When Pb2ZnCl6 [I4/mmm] is calculated with rVV10, the atomic volume is 24 Å3/atom. When Se1 Zn1 (+1% biaxial strain parallel to (001)) is calculated with PET-OMat-S+D3(BJ) (machine-learned potential), the atomic volume is 23 Å3/atom. Experimentally, unstrained Se1 Zn1 (F-43m) has a volume of 22.55 Å³/atom (diffraction). We ran MACE-MPA-0 (machine-learned potential) on orthorhombic Fe2 Mn1 Ni2 Pt3 [Pmmm, #47] and found that its atomic volume is 13 Å3/atom. When orthorhombic Nb1 O6 Pb2 Sc1 [Amm2, #38] (+1% biaxial strain parallel to (001)) is calculated with LAK, the atomic volume is 15 Å3/atom. We ran LDA on cubic KSnI$_{3}$ (P = 2 GPa) and found that its atomic volume is 41 Å3/atom. When monoclinic Ir1 Pt1 [C2/m, #12] (P = 2 GPa) is calculated with CHGNet 0.3.0 (machine-learned potential), the atomic volume is 15 Å3/atom. We ran PBEsol on orthorhombic Al1 As1 In1 P1 [Pmn2$_{1}$, #31] and found that its atomic volume is 24 Å3/atom. When orthorhombic Bi1 O2 Se2 V1 [Cmmm, #65] is calculated with MACE-MPA-0 (machine-learned potential), the atomic volume is 20 Å3/atom.